First-principles data

FrTlSnBr6 (space group F-43m) / HSEsol / volume 34 Å³ per atom
TlAuS2 (thallium gold sulfide) (space group Pmmm) / r2SCAN+rVV10 / volume 24 Å³ per atom
BeHF (space group C2/m) / r2SCAN+rVV10 / volume 10 Å³ per atom
BaHgO2 (space group P63/mmc) / PBEsol, harmonic / lowest optical phonon at Γ (negative if imaginary) by PBEsol 22 cm⁻¹ / highest phonon at Γ without the LO shift by PBEsol 718 cm⁻¹ / lowest phonon among the waves that double the cell (negative if imaginary) by PBEsol 12 cm⁻¹ / most imaginary phonon (negative, or 0 if there is none) by PBEsol 0 cm⁻¹ / top of the phonon spectrum by PBEsol 718 cm⁻¹ / mean phonon frequency by PBEsol 225 cm⁻¹
Ni6U2O11 (nickel uranium oxide) (space group P4/mmm) / r2SCAN+U / energy of formation -2.1 eV per atom
Cu3ScS3 (copper scandium sulfide) (space group P-31m) / DD-r2SCANH with spin-orbit coupling / calculated band gap 1.9 eV [measured: Cu3ScS3 (trigonal, P-3): band gap = 1.86 eV (thermal gap from conductivity)]
α-BeO / HSE06 / volume 7 Å³ per atom [measured: volume = 6.90 Å³/atom (diffraction)]
Si2H5Cl3 (space group Cm) / r2SCAN+D4 / calculated least direct gap 6.21 eV
Cs2PtP2 (cesium platinum phosphide) (space group Cmcm) / r2SCAN+rVV10 / calculated band gap 0.9 eV
B3As (space group R3) / r²SCAN / volume 11 Å³ per atom
U2VO7(PO4) (space group I-4m2) / r²SCAN / net moment 0.0 μB per atom
Na2Li3B5O10 (space group I-4) / r²SCAN / volume 8 Å³ per atom